Computed values

We ran r²SCAN on α-Ti (space group P6₃/mmc, No. 194) and found that its electronic density of states near the Fermi level (within about 0.2 eV) is 0.836 states/eV per atom and its average Fermi velocity is 3.344 10⁵ m/s. We ran vdW-DF-C09 on HfReS3Se (space group P3m1) and found that its electronic density of states near the Fermi level (within about 0.2 eV) is 0.472 states/eV per atom. When ordered InTe₀.₅S₀.₅ (space group R3̄m, No. 166) is calculated with SCAN, the electronic density of states near the Fermi level (within about 0.2 eV) is 0.498 states/eV per atom and the average Fermi velocity is 7.129 10⁵ m/s. We ran PBE+D3(BJ) on CdSiAs₂ (space group P3m1, No. 156) (P = 2 GPa) and found that its electronic density of states near the Fermi level (within about 0.2 eV) is 0.360 states/eV per atom and its average Fermi velocity is 4.192 10⁵ m/s. When CsCl-type CuPd is calculated with r²SCAN (remark: doubtful), the electronic density of states near the Fermi level (within about 0.2 eV) is 0.573 states/eV per atom. When Co₂C (space group Pnnm, No. 58) is calculated with LAK, the electronic density of states near the Fermi level (within about 0.2 eV) is 0.878 states/eV per atom. When Cd3Al (space group P4/mmm) (on the lattice of Ga3Al) is calculated with PBE+SOC, the electronic density of states near the Fermi level (within about 0.2 eV) is 0.367 states/eV per atom. We ran PBE+D3(BJ) on TaNb2Se6 (space group C2/m) (-3% biaxial strain in the (001) plane) and found that its electronic density of states near the Fermi level (within about 0.2 eV) is 0.409 states/eV per atom, its energy relative to the unstrained structure is 21.25 meV atom⁻¹ and its average of the two in-plane principal stresses (tension taken as positive) is -5.574 GPa. We ran r²SCAN on CoFe (space group R3̄m, No. 166) (starting from the CuPt-type structure) and found that its electronic density of states near the Fermi level (within about 0.2 eV) is 0.783 states/eV per atom, its average Fermi velocity is 3.479 10⁵ m/s, its spin polarization near EF is -67.37 % and its highest spin magnetic moment among all atomic sites is 2.843 μ_B. As measured, CoFe (CuZn type, Pm-3m) has an ordered moment of 3 μB (for Fe, ordered state). When TaWTe₄ (space group P6̄m2, No. 187) is calculated with rev-vdW-DF2, the electronic density of states near the Fermi level (within about 0.2 eV) is 0.529 states/eV per atom. We ran PBE+U on EuSiCO (space group P3m1, No. 156) and found that its electronic density of states near the Fermi level (within about 0.2 eV) is 0.715 states/eV per atom, its average Fermi velocity is 2.072 10⁵ m/s, its spin polarization near EF is 62.36 % and its highest spin magnetic moment among all atomic sites is 6.493 μ_B. We ran PBE on Zn₃As₂ (space group Pn3̄m, No. 224) (P = 3 GPa) (remark: doubtful) and found that its electronic density of states near the Fermi level (within about 0.2 eV) is 0.154 states/eV per atom. When MgScGe₂ (space group Amm2, No. 38) (under biaxial strain of +1.6% in the (001) plane) is calculated with r²SCAN, the electronic density of states near the Fermi level (within about 0.2 eV) is 0.448 states/eV per atom and the average Fermi velocity is 4.353 10⁵ m/s. We ran PBE on Ca₂TiFeO₆ (space group P4/mmm, No. 123) and found that its electronic density of states near the Fermi level (within about 0.2 eV) is 0.192 states/eV per atom, its spin polarization near EF is -61.03 % and its highest spin magnetic moment among all atomic sites is 2.698 μ_B. When InBPAs (space group Pmm2, No. 25) is calculated with PBEsol, the electronic density of states near the Fermi level (within about 0.2 eV) is 0.101 states/eV per atom, the arithmetic mean of the Voigt and Reuss shear moduli is 42.15 GPa, the Young's modulus (Voigt–Reuss–Hill average) is 109.4 GPa, the νH is 0.297, the empirical Vickers hardness estimate is 6.365 GPa and the polycrystalline P-wave velocity is 5.336 km s⁻¹. When B27 TiSi (under uniaxial strain of +1% in the [010] direction) is calculated with PBE+rVV10L, the electronic density of states near the Fermi level (within about 0.2 eV) is 0.301 states/eV per atom, the energy relative to the unstrained structure is 0.828 meV atom⁻¹ and the uniaxial stress (tension positive) is 2.089 GPa. When Sc2PBr (space group Fmmm) (at 3 GPa) is calculated with r²SCAN, the electronic density of states near the Fermi level (within about 0.2 eV) is 0.573 states/eV per atom. We ran PBEsol on RhCo₃ (space group Cmmm, No. 65) (under biaxial strain of -0.8% in the (010) plane) and found that its electronic density of states near the Fermi level (within about 0.2 eV) is 1.324 states/eV per atom, its spin polarization near EF is -56.11 % and its highest spin magnetic moment among all atomic sites is 1.897 μ_B. When BaBi₂Pb (space group P4/mmm, No. 123) is calculated with r²SCAN+rVV10, the electronic density of states near the Fermi level (within about 0.2 eV) is 0.605 states/eV per atom, the arithmetic mean of the Voigt and Reuss shear moduli is 17.71 GPa, the Young's modulus (Voigt–Reuss–Hill average) is 46.56 GPa, the elastic stiffness constant C11 is 56.14 GPa, the elastic stiffness constant C12 is 31.44 GPa and the elastic stiffness constant C13 is 34.02 GPa. We ran PBE on antiperovskite Mn₃GaC (space group Pm3̄m, No. 221) and found that its electronic density of states near the Fermi level (within about 0.2 eV) is 0.828 states/eV per atom, its spin polarization near EF is -39.20 % and its highest spin magnetic moment among all atomic sites is 1.294 μ_B. As measured, it has an ordered moment of 1.54 μB (powder, for Mn, 150 K, neutron diffraction). We ran PBEsol on rocksalt CdSe (uniaxial ε_[111] = +3.6%, ε⊥ = 0) (remark: doubtful) and found that its electronic density of states near the Fermi level (within about 0.2 eV) is 0.172 states/eV per atom. When YNi₂B₂C (space group I4/mmm, No. 139) (under biaxial strain of +1% in the (001) plane) is calculated with vdW-DF-cx, the electronic density of states near the Fermi level (within about 0.2 eV) is 0.461 states/eV per atom, the energy relative to the unstrained structure is 2.066 meV atom⁻¹ and the average of the two in-plane principal stresses (tension taken as positive) is 3.174 GPa. We ran rev-vdW-DF2 on Pb4C3Ge (space group P3m1) and found that its electronic density of states near the Fermi level (within about 0.2 eV) is 0.293 states/eV per atom. We ran PBE on ZrMoN₂ (space group P6̄m2, No. 187) (P = 7.5 GPa) and found that its electronic density of states near the Fermi level (within about 0.2 eV) is 0.521 states/eV per atom and its average Fermi velocity is 2.686 10⁵ m/s. When CuSn₈Sb (space group C222, No. 21) is calculated with r²SCAN (remark: doubtful), the electronic density of states near the Fermi level (within about 0.2 eV) is 0.524 states/eV per atom. When BaReO3 (space group P63mc) (-1% biaxial strain in the (0001) plane) is calculated with PBEsol, the electronic density of states near the Fermi level (within about 0.2 eV) is 0.462 states/eV per atom, the energy relative to the unstrained structure is 1.844 meV atom⁻¹ and the average of the two in-plane principal stresses (tension taken as positive) is -1.665 GPa. When PtNiSi₂ (space group Pmc2₁, No. 26) (P = 10 GPa) is calculated with optB86b-vdW, the electronic density of states near the Fermi level (within about 0.2 eV) is 0.223 states/eV per atom. We ran PBE on MoAg (space group Cmmm, No. 65) (under biaxial strain of +2.4% in the (010) plane) and found that its electronic density of states near the Fermi level (within about 0.2 eV) is 0.668 states/eV per atom and its average Fermi velocity is 5.595 10⁵ m/s. We ran LDA on PdCoSi₄ (space group P4/mmm, No. 123) (under biaxial strain of +0.75% in the (001) plane) and found that its electronic density of states near the Fermi level (within about 0.2 eV) is 0.216 states/eV per atom. We ran AM05 on ordered Zr₀.₅Ti₀.₅H (space group Pmmm, No. 47) and found that its electronic density of states near the Fermi level (within about 0.2 eV) is 0.567 states/eV per atom and its average Fermi velocity is 2.915 10⁵ m/s. We ran LDA on Zn6AlSn (space group R-3m) and found that its electronic density of states near the Fermi level (within about 0.2 eV) is 0.364 states/eV per atom. We ran PBE on TiWN₂ (space group R3̄m, No. 166) (at the lattice parameters of TiNbN₂) and found that its electronic density of states near the Fermi level (within about 0.2 eV) is 0.565 states/eV per atom and its average Fermi velocity is 5.802 10⁵ m/s.